First-principles data

tetragonal Sr2SeH2 [I4/mmm] by r2SCAN -> calculated energy gap 2.66 eV
hexagonal cadmium sulphide by HSE06 -> calculated energy gap 2.18 eV [measured: band gap = 2.42 eV]
Na2SnGeI6 [R3] by HSE06 (remark: doubtful: this method may have relaxed the cell to another structure than the given one) -> calculated energy gap 2.66 eV
tetragonal Ba2SH2 [I4/mmm] by PBEsol -> calculated energy gap 2.27 eV
orthorhombic SiSSe [Ima2], pressurized to 8 GPa by DD-r2SCANH -> calculated energy gap 2.99 eV
CoSi [Immm], +2.25% shear strain between [010] and [001] by HISS -> calculated energy gap 0.00 eV
tetragonal Cu2Al [P4/nmm] by HSE06 -> calculated energy gap 0.00 eV
Ca4H6BrCl [C2/m] by r2SCAN+D3(BJ) -> calculated energy gap 2.09 eV
trigonal TiWSi2C4 [P3m1] by HSE06 -> calculated energy gap 0.00 eV
RaCaSe2 [R-3m] by HSE06 -> calculated energy gap 2.80 eV
MgHgSn2As3P [P1] by LDA (remark: doubtful: the gap is so narrow that the bands may be crossed or inverted) -> calculated energy gap 0.06 eV
trigonal HfPt3S6Se2 [P3m1] by optPBE-vdW -> calculated energy gap 0.53 eV